Simulation summary

With PBEsol, we obtain for triclinic Al2HgSeTe3 (space group P1) a calculated energy band gap of 1.2 eV.

Calculations on tetragonal magnesium lanthanum thallium nitride (MgLa2TlN) (space group P4/mmm) with r2SCAN (remark: without LO-TO splitting) yield an ω_max(Γ) of 339 1/cm.

With r2SCAN, we obtain for orthorhombic Na5KH4F2 (space group Cmmm) a calculated energy band gap of 4.6 eV.

Calculations on cubic Mg-Y-Au-Ga compound MgYAuGa (space group F-43m) (+1% uniaxial strain along [110]) with r2SCAN yield a strain energy Es of 0.593 meV/atom and a uniaxial stress (tension positive) of 0.895 GPa.

With PET-MAD-S 1.6 (machine-learned potential), we obtain for Cs2NaInI4 (space group P2/m) a softest optical mode frequency at q = 0 (negative if unstable) of 22.30 1/cm.

Calculations on tetragonal indium gallium sulfide (In5GaS8) (space group I-4) (-2% uniaxial strain along [110]) with r2SCAN (remark: doubtful: the cell's symmetry or starting geometry may have kept it from a lower structure) yield a DOS within ~0.4 eV of EF of 0.218 states/eV per atom, a strain energy Es of 2.808 meV/atom and a uniaxial stress (tension positive) of -0.205 GPa.

With HSE12s, we obtain for Bi2O2ClI (space group P4mm) a calculated energy band gap of 2.3 eV. As measured, Bi2O2ClI (alloy, P4/nmm) has a band gap of 1.86 eV (optical absorption edge).

With MS1, we obtain for tetragonal magnesium gallium telluride (MgGa2Te4) (space group I-4) a mean atomic volume of 33 Å^3/atom.

Calculations on monoclinic sodium titanium chromium selenide (Na2TiCrSe4) (space group P2/m) with PBEsol yield an aggregate shear-wave velocity VS of 2.468 km/s and a Debye temperature derived from elastic moduli of 298.3 K.

Calculations on monoclinic PbNa2GeSe4 (space group Cm) (+2.25% biaxial strain in the (010) plane, other dimensions held) with SevenNet-l3i5 (machine-learned potential) yield a softest optical mode frequency at q = 0 (negative if unstable) of 38.28 1/cm.

Calculations on trigonal strontium nickel fluoride (SrNi2F6) (space group P-31m) with AK13 yield a largest atomic spin magnetic moment of 1.764 μB.

Calculations on orthorhombic tantalum silicide (TaSi) (space group Cmcm) with HISS (remark: without LO-TO splitting) yield an ω_max(Γ) of 482 1/cm.

Calculations on triclinic AgCuSe4O10 (space group P-1) with rVV10 yield a mean atomic volume of 15 Å^3/atom.

With vdW-DF-C09, we obtain for MgZrRhAl (space group F-43m) a calculated energy band gap of 0.6 eV.

With HISS+SOC, we obtain for AgIn3Sb2Te2 (space group P-4m2) (+1% biaxial strain in the (001) plane) a mean atomic volume of 34 Å^3/atom.

With PBEsol, we obtain for orthorhombic magnesium hafnium oxide (MgHf2O5) (space group Cmcm) a Debye temperature derived from elastic moduli of 421.7 K.

With PBEsol, we obtain for monoclinic Zn4Cd2SOTe4 (space group C2) a mean atomic volume of 25 Å^3/atom.

Calculations on SrCu2O3 (space group Pmmn) with v2-sregTM yield a calculated energy band gap of 0.0 eV.

With HSE06, we obtain for cubic magnesium titanium oxide (Mg6TiO8) (space group Fm-3m) (-0.75% uniaxial strain along [001]) a ρ_calc of 3.588 g cm⁻³, a mean distance to the closest neighbouring atom of 2.023 angstrom, a shortest O nearest-neighbour distance of 1.940 angstrom, a longest O–X distance (X = first-shell neighbor) of 2.116 angstrom and an average Poisson strain of 0.204 %.

With LDA, we obtain for VNb2 (space group I4/mmm) a single-crystal elastic constant C13 of 154.5 GPa, a single-crystal elastic constant C33 of 269.7 GPa, a single-crystal elastic constant C44 of 4.64 GPa and a Poisson's ratio (Hill) of 0.463.

With AM05, we obtain for orthorhombic Pt-Pd compound Pt3Pd (space group Cmmm) a mean atomic volume of 15 Å^3/atom.

With r2SCAN+rVV10, we obtain for rhombohedral barium strontium manganese oxide (Ba2SrMn2O8) (space group R-3m) (+1.5% biaxial strain in the (0001) plane, other dimensions held) a largest atomic spin magnetic moment of 1.541 μB, a strain energy Es of 3.692 meV/atom and an average in-plane normal stress (+ tensile, − compressive) of 2.560 GPa.

Calculations on rhombohedral Cd5SSe2Te2 (space group R3m) with r2SCAN yield a heat of formation of -0.5 eV atom⁻¹.

Calculations on monoclinic PNO (space group Cc) with G0W0+BSE yield a lowest direct exciton binding energy of 1.650 eV, an energy of the first bright exciton of 6.986 eV and a refractive index at 589 nm including excitonic effects of 1.742.